Calculated properties

At the HSE06 level, Ca₃MgN [No. 221] shows a ν_VRH of 0.211, a longitudinal wave speed cL in a polycrystal of 6.460 km s⁻¹, a S-wave velocity of the polycrystalline material of 3.911 km s⁻¹ and a θD from elastic constants of 439.5 K. At the LDA level, FeB-type TiSi [Pnma] (remark: doubtful: it includes the strain energy of another functional's geometry) shows a ΔEf of -0.84 eV/atom. As measured, TiSi (Pnma) has a formation enthalpy of -164.6 kJ/mol (298 K). At the HSE06 level, Co3Pt [P4/mmm] (remark: doubtful: it includes the strain energy of another functional's geometry) shows a ΔEf of -0.16 eV/atom. According to HSE06, Al₂SeS [No. 67] (periodic 2/2 multilayer) has a ΔEf of -0.71 eV/atom. At the PBEsol level, tetragonal BaTiO3 [P4mm] shows an electron band mass of 0.59 m_e. Experiment gives it an electron mass of 6.5 m_e (n-type). At the PBEsol level, La2Y2GePTe2 [Cmm2] (2 + 2 superlattice) shows a ΔEf of -1.35 eV/atom. According to HSE06, BaSrCuO₃ [No. 59] (periodic 2/2 multilayer) has a calculated Eg of 0.00 eV. According to PBEsol, LaCuO₃ [No. 167] has a calculated Eg of 0.00 eV. At the PBEsol level, D03 Fe₃Ga shows a volume of 11.4 Å^3/atom. In the lab, Fe3Ga (Pm-3m) shows a volume of 12.67 Å³/atom (diffraction). At the PBEsol level, W2C3 [Cmcm] shows a ΔEf of 0.81 eV/atom. According to TM, Rh3Fe [P63/mmc] (remark: doubtful: it includes the strain energy of another functional's geometry) has a ΔEf of -0.02 eV/atom. According to PBEsol, Zr₃Cd [No. 223] has a volume of 21.2 Å^3/atom. At the PET-OMAD-S (machine-learned potential) level, HfZrRh₂Pd₂Ag₂ [No. 47] (periodic 1/1 multilayer) shows a ΔEf of -0.60 eV/atom. According to r2SCAN, LaCoGeP [P4/nmm] has an electronic DOS in a window of about ±0.4 eV centered on the Fermi energy of 0.558 states/eV per atom. According to MS-B86bl, HfBiSb [No. 28] (periodic 2/2 multilayer) (remark: doubtful) has an electronic DOS in a window of about ±0.4 eV centered on the Fermi energy of 0.355 states/eV per atom. According to PBEsol+D3(BJ), K2Ga2O2TeS [Pmm2] (1 + 1 superlattice) has a ΔEf of -1.15 eV/atom. According to SCAN, Ba₂OTe [No. 129] has a mh* (harmonic average over directions) of 0.748 m_e. According to PBEsol, MnVRh₂ [No. 123] (periodic 3/3 multilayer) (remark: not the ground state; doubtful) has an electronic DOS in a window of about ±0.4 eV centered on the Fermi energy of 1.211 states/eV per atom and a maximum atom-resolved spin moment of 3.114 Bohr magnetons. According to PBEsol, YZn2Al2 [P4/nmm] has a volume of 17.9 Å^3/atom. According to rSCAN, Li₂Au₂SeS [No. 12] (periodic 2/2 multilayer) has a mh* (harmonic average over directions) of 0.500 m_e. At the HSE06 level, Gd₄BiSbO₄ [No. 123] (periodic 1/1 multilayer) shows a calculated Eg of 0.00 eV. At the r2SCAN level, La2NiPtCu4 [Pm] (1 + 1 superlattice) shows a crystal density of 8.690 g/cm3, a mean nearest-neighbor separation of 2.556 angstrom, a length of lattice vector a of 5.442 angstrom, a b of 4.215 angstrom, a c-axis lattice parameter of 6.898 angstrom and an angle between the a and c axes of the conventional cell of 108.4 degrees. At the r²SCAN+rVV10 level, an isolated sheet of FeCl₂ shows a net magnetization of 1.33 μB/atom. At the r2SCAN level, Ga₂BiAs [No. 115] shows a ΔEf of -0.17 eV/atom.